Simulation summary

demicheleite-(Br) (bismuth sulfide bromide) by DFT (LDA) (remark: doubtful: it includes the strain energy of another functional's geometry) -> E_f -0.75 eV atom⁻¹; vs experimental value: formation enthalpy = -168.2 kJ/mol (powder, 298 K, decomposition pressure measurements)
InAl₂P₂As (space group No. 156) by DFT-PBE (remark: doubtful: it includes the strain energy of another functional's geometry) -> E_f -0.43 eV atom⁻¹
neodymium manganese germanide (NdMn₆Ge₆) (space group No. 191) by DFT-PBE -> E_f -0.28 eV atom⁻¹
RuPt intermetallic (space group No. 187) by DFT-PBEsol -> E_f 0.12 eV atom⁻¹
Cu2GaAlO4 (space group Pnnm) by DFT (r2SCAN) (remark: doubtful: it includes the strain energy of another functional's geometry) -> E_f -1.92 eV atom⁻¹
GaPN₂O (space group No. 8) by DFT-PBEsol -> E_f -0.94 eV atom⁻¹
cesium tin lead iodide (Cs₄SnPb₃I₁₂) (space group No. 229) by PET-MAD-S 1.6 (machine-learned potential) -> E_f -1.29 eV atom⁻¹
aluminum indium gallium arsenide (AlInGa₆As₈) (space group No. 121) by DFT (LDA) -> E_f -0.32 eV atom⁻¹
In4B4N4AsP3 (space group P3m1) by DFT (LDA) (remark: doubtful: it includes the strain energy of another functional's geometry) -> E_f -0.28 eV atom⁻¹
La₆PbSn intermetallic (space group No. 123) by LAK (remark: doubtful: it includes the strain energy of another functional's geometry) -> E_f -0.42 eV atom⁻¹
BiSc₃Se₂Te₂S₂, isolated sheet by DFT (LDA) (remark: doubtful: it includes the strain energy of another functional's geometry) -> E_f -1.26 eV atom⁻¹
MoW₃Se₂Te₆, isolated sheet by DFT (LDA) -> E_f -0.08 eV atom⁻¹
Mo3CrN4 (space group P-6m2) by DFT (LDA) (remark: doubtful: it includes the strain energy of another functional's geometry) -> E_f -0.84 eV atom⁻¹
B2 YRh (space group No. 221) by MACE-MPA-0 (machine-learned potential) -> E_f -0.85 eV atom⁻¹; vs experimental value: formation enthalpy = -152.2 kJ/mol (powder, direct synthesis calorimetry at 1473 K)
HfTaSe₃Te (space group No. 6) by optB88-vdW (remark: doubtful: it includes the strain energy of another functional's geometry) -> E_f -0.99 eV atom⁻¹
ordered Mo₀.₅W₀.₅O₃ (space group No. 99) by DFT-PBEsol -> E_f -2.12 eV atom⁻¹
zinc-blende CdS (space group F-43m) by PET-MAD-S 1.6 (machine-learned potential) -> E_f -0.83 eV atom⁻¹; vs experimental value: formation enthalpy = -148 kJ/mol (give or take 0.022, at 298 K, by oxide melt solution calorimetry)
yttrium scandate (space group No. 62) by SevenNet-0 (machine-learned potential) -> E_f -3.57 eV atom⁻¹
HfZrTiGeO₈ (space group No. 82) by WC (remark: doubtful: it includes the strain energy of another functional's geometry) -> E_f -3.01 eV atom⁻¹
yttrium tantalum niobium oxide (Y₂TaNbO₈) (space group No. 5) by DFT (r2SCAN) -> E_f -3.52 eV atom⁻¹
KLiAg6Se4 (space group Cm) by r2SCAN+rVV10 (remark: doubtful: it includes the strain energy of another functional's geometry) -> E_f -0.40 eV atom⁻¹
Hg2PbSnS4 (space group Cmmm) by DFT-PBEsol -> E_f -0.30 eV atom⁻¹
In₄AlGaAs₃Sb₃ (space group No. 8) by PBE+D3(BJ) (remark: doubtful: it includes the strain energy of another functional's geometry) -> E_f -0.10 eV atom⁻¹
ordered Hf₀.₅Ti₀.₅O₂ (space group No. 119) by DFT-PBE (remark: doubtful: it includes the strain energy of another functional's geometry) -> E_f -3.28 eV atom⁻¹; vs experimental value: HfTiO4 (orthorhombic alpha-PbO2 type, disordered, Pbcn): formation enthalpy = -2034 kJ/mol (powder, 298 K, oxide-melt solution calorimetry with tabulated oxide enthalpies)
Hf₆CN₅ (space group No. 12) by DFT-PBEsol -> E_f -1.83 eV atom⁻¹
PdPt₇Ge₄Si₄ (space group No. 8) by DFT (r2SCAN) (remark: doubtful: it includes the strain energy of another functional's geometry) -> E_f -0.56 eV atom⁻¹
Rb2LiAu3 (space group P-3m1) by PET-MAD-S 1.6 (machine-learned potential) -> E_f -0.33 eV atom⁻¹
Ni2AlAs (space group Pmc21) by MACE-MPA-0 (machine-learned potential) -> E_f -0.39 eV atom⁻¹
cadmium zinc mercury selenide (Cd₄ZnHg₃Se₈) (space group No. 8) by PET-MAD-S 1.6 (machine-learned potential) -> E_f -0.58 eV atom⁻¹
ordered In₀.₅Al₀.₅Sb (space group No. 160) by DFT-PBEsol -> E_f -0.08 eV atom⁻¹
Th2Ga (space group I4/mcm) by PET-MAD-S 1.6 (machine-learned potential) -> E_f -0.47 eV atom⁻¹
niobium phosphide (space group No. 109) by DFT-PBE -> E_f -1.04 eV atom⁻¹